- RbSbS3 (P21, #4): r²SCAN+rVV10 V/N 29 A^3/atom
- cobalt nickel aluminum silicide CoNiAlSi2 (P3m1, #156): DFT-r2SCAN V/N 12 A^3/atom
- LiAgVO3(OH) (P21): optB88-vdW V/N 13 A^3/atom
- Al2Ti3Se8Br2 (R-3m, #166): r²SCAN+rVV10 V/N 29 A^3/atom
- tetragonal SrTiO3 (I4/mcm, #140): DFT-HSE06 V/N 12 A^3/atom [experimental value: volume 11.84 Å³/atom (diffraction)]
- Mg14SnTe16 (Imm2): r²SCAN+rVV10 V/N 34 A^3/atom
- Ti2Mo2GeC3 (P63/mmc, #194): DFT-r2SCAN V/N 12 A^3/atom
- KLiBa2B12Se2 (Imm2): DFT-r2SCAN V/N 14 A^3/atom
- Pt4B3 (C2/c): DFT-r2SCAN V/N 13 A^3/atom
- Cd29In2Se24S8 (P-42m, #111): r²SCAN+rVV10 V/N 28 A^3/atom
- Mn3Co4Al intermetallic (I4/mmm, #139): DFT-r2SCAN V/N 11 A^3/atom
- Be2Ga2V6O20·H2O (P1, #1): DFT-r2SCAN V/N 17 A^3/atom